First-principles data

Crystal, Space group, Case, expt., Theory, Remark, Result
ferroelectric LiTaO3, R3c, -, smallest direct gap 4.9 eV (298 K), HSE06@PBE, -, computed minimum direct energy gap 5.768 eV
ordered In0.5Ga0.5P0.5Sb0.5, Pmm2, +2.4% isotropic strain within the (100) plane, -, PBE, -, cell parameter a 4.196 Å; unit-cell parameter b 4.420 Å; c lattice constant 6.271 Å; mass per unit volume 4.816 g/cc; ⟨dNN⟩ 2.586 Å; shortest center-to-vertex distance in the Sb coordination polyhedron 2.705 Å
Sn2NiCo3, Amm2, -, -, PET-OMat-S (machine-learned potential), without LO-TO splitting, highest phonon wavenumber at q = 0 (without LO–TO splitting) 236 cm-1
trigonal Te, P3121, -, "C44 32.7 GPa (single crystal), Poisson's ratio 0.33 (hexagonal), longitudinal speed of sound 2610 m/s, or 2.61 km/s (hexagonal, 293 K), transverse speed of sound 1.41 km/s (polycrystal, 98% dense, ultrasonic pulse-echo), Debye temperature 153 K (trigonal)", LDA, -, elastic tensor component C44 49.12 GPa; Poisson's ratio from the Hill-averaged bulk and shear moduli 0.240; isotropic aggregate VP 3.335 km s⁻¹; transverse acoustic velocity vT in polycrystalline form 1.950 km s⁻¹; ΘD (elastic) 202.6 K
ordered InTe0.25Se0.25S0.5, P3m1, +3% isotropic strain within the (0001) plane, -, PBE+D3(BJ), -, V/N 30 A^3/atom
Al2Ti, Cmmm, -, -, SevenNet-l3i5 (machine-learned potential), -, formation energy -0.5 eV atom⁻¹
ordered Ge0.25Si0.75O2, P312, "P312 configuration, 38% heteroatomic pairs", -, SevenNet-0+D3(BJ) (machine-learned potential), -, formation energy -2.5 eV atom⁻¹
Ba2CdGeO5, Pmm2, at 12 GPa, -, r2SCAN, -, V/N 15 A^3/atom
CuAuBr2, P-4m2, -, -, PBE+D4, -, min. optical phonon freq. at Γ (imag. as negative) -70.34 cm-1
BeHgCdTe3, P3m1, uniaxial strain ε = -0.75% along [1-100], -, MACE-MPA-0 (machine-learned potential), -, V/N 32 A^3/atom
ZnMnSb2O7, C2, uniaxial strain ε = -1.6% along [010], -, PBE, -, V/N 15 A^3/atom
Si2GeSn, P-4m2, +0.8% uniaxial strain along [110], -, GFN1-xTB (tight binding), -, strain energy Es 0.290 meV/atom; uniaxial normal stress (compression negative) 0.508 GPa
ordered MgZr0.5Ti0.5O3, Pmm2, -, -, HSEsol, -, computed energy band gap 4.0 eV
LiLa4CrO8, Cmmm, -, -, PBE+U, -, net magnetic moment μ 0.0 Bohr magnetons per atom
AsSe, Fm-3m, -, "As4Se4 (monoclinic, P21/c): formation enthalpy -154 kJ/mol, or -0.2 eV/atom (298.15 K)", MACE-MPA-0 (machine-learned potential), -, formation energy 0.1 eV atom⁻¹
ZrS2, -, "two-dimensional crystal, uniaxial strain of -0.75% parallel to the shortest primitive vector", -, SCAN, -, ionization potential 6.8 eV
WS3, P6/mmm, 4 GPa, -, GFN1-xTB (tight binding), -, V/N 26 A^3/atom
ordered Mg0.5Cd0.5Cl2, -, two-dimensional crystal, -, HSE06, -, ionization potential 8.8 eV
VWS2Se2, P-6m2, -, -, r2SCAN, -, maximum site-projected spin moment 1.001 μB
Si2GeO6, C2, +0.8% biaxial strain in the (001) plane, -, rev-vdW-DF2, -, electron effective mass m* 0.52 m₀
Hg2CuTi-type CoTi2Si, -, +2% isotropic strain within the (001) plane, -, PBE, -, maximum site-projected spin moment 1.152 μB; strain energy Es 6.520 meV/atom; half-trace of the in-plane stress tensor (compression negative) 4.468 GPa
NbSi7C8, P3m1, -, -, PBEsol, -, mass per unit volume 3.710 g/cc; ⟨dNN⟩ 1.901 Å; cell parameter a 3.103 Å; c lattice constant 20.69 Å; mean Nb-site bond distance (CN = 4) 2.063 Å
SnMgO2, P4/nmm, -, -, rev-vdW-DF2, -, V/N 17 A^3/atom
Mo2WS6, -, "two-dimensional crystal, biaxial strain ε∥ = +3.6%", -, HSE06, -, conduction band minimum below the vacuum level 4.8 eV